DFT results

Crystal	Symmetry	System	experiment	Functional	Remark	Result
(112̄0)-oriented CdAs₂O₆ surface	#162	d_slab = 4.9 Å	-	MACE-MPA-0 (machine-learned potential)	-	surface energy per unit area 0.65 J m-2
VNiSi	F-43m	-	-	PBE	-	cell length a 5.481 angstrom
(110)-oriented zinc-blende CuCl surface	-	d_slab = 9.6 Å	-	PBE	doubtful: the cells may differ in a second way, such as a distortion that only some of them made, so their differences needn't come from the stated change	surface energy per unit area -0.03 J m-2
wurtzite CdS	#186	neutral vacancy on the Cd sublattice, 36-site supercell	-	LDA	doubtful: the moment doesn't fit the electron count, so bands are partly filled on this k-mesh	net spin magnetization integrated over the cell 0.504 μB; largest local magnetic moment (spin contribution) 0.119 μB
tin zinc oxide (Sn₃ZnO₄)	#25	-	-	MACE-MPA-0+D3(BJ) (machine-learned potential)	-	volume per atom 18.0 A^3/atom
tsumoite (BiTe)	-	neutral vacancy on the Bi sublattice (site 3 of 3), 36-site supercell	-	PBE+D3(BJ)	doubtful	net spin magnetization integrated over the cell 0.999 μB
PtSSe	#12	2D slab, 3 ML	-	LDA	-	ionisation energy 5.40 eV
GeCrTe₃	#148	2D slab, 2 ML	-	r2SCAN+D3(BJ)	-	ionisation energy 5.17 eV
Zr2CSn MAX phase	P63/mmc	B substituting for C, 1 in 8	-	PBE	doubtful	substitution energy 0.77 eV
cubic SrTiO3	Pm-3m	-	a = 3.905 Å (cubic perovskite, single crystal, XRD)	r²SCAN	-	cell length a 3.907 angstrom
(010)-oriented In₂GaAsSb₂ surface	#44	d_slab = 19.9 Å	-	LDA	doubtful: the k-points may have missed a band edge, or a crossing of bands	ionisation energy 4.69 eV
platinum palladium silicide (PtPdSi₂)	#31	(100) slab, d_slab = 5.3 Å	-	PBE	-	density of states within about 0.4 eV of the Fermi energy 0.440 states/eV per atom
YBiSSe₂	#160	-	-	LDA	-	harmonic mean of the directional hole effective masses 0.510 m0
BAs	#42	2D slab, 4 ML	bulk BAs (zinc blende, F-43m): smallest direct gap = 4.12 eV (300 K, spectroscopic ellipsometry)	HSE06	-	theoretical minimum direct band gap 0.891 eV
hafnium selenide (HfSe)	#187	(112̄0) slab, d_slab = 3.5 Å	-	LDA	doubtful: it includes the strain energy of another functional's geometry	surface energy per unit area 1.49 J m-2
Ba₂CaHf₂ZrO₉	#38	-	-	PBE	-	E_form -3.31 eV atom⁻¹
nickel copper silicide (NiCuSi)	#216	Cu-site Au, substitution level 1/8	-	PBEsol	-	substitution energy 0.34 eV
hafnium cobalt nickel silicide (HfCoNiSi₂)	#119	-	-	PBEsol	-	density of states within about 0.2 eV of the Fermi energy 0.692 states/eV per atom; spin polarization near the Fermi level 5.25 %; largest local magnetic moment (spin contribution) 0.288 μB
zinc-blende BeS	F-43m	-	a = 4.85 Å (zincblende, 298 K), density = 2.36 g/cm³ (ZnS type)	r²SCAN	-	cell length a 4.873 angstrom; calculated density 2.358 g/cm3; avg. NN distance r_NN 2.110 angstrom; shortest interatomic distance 2.110 angstrom
nickel zinc antimonide (NiZnSb)	#216	-	-	PBEsol	-	density of states within about 0.4 eV of the Fermi energy 0.365 states/eV per atom
(110)-oriented TaReS₂Te₂ surface	#44	d_slab = 15.3 Å	-	MACE-MPA-0 (machine-learned potential)	-	surface energy per unit area 0.39 J m-2
CuPt-ordered Ga₂PAs	-	-	-	revPBE	-	volume per atom 23.0 A^3/atom
Nb₄S₃Se₂Te₃	#6	-	-	HSE06	-	theoretical energy band gap 0.00 eV
(110)-oriented intermetallic FeCu₃ surface	#123	d_slab = 5.4 Å	-	PBE	-	work function 4.49 eV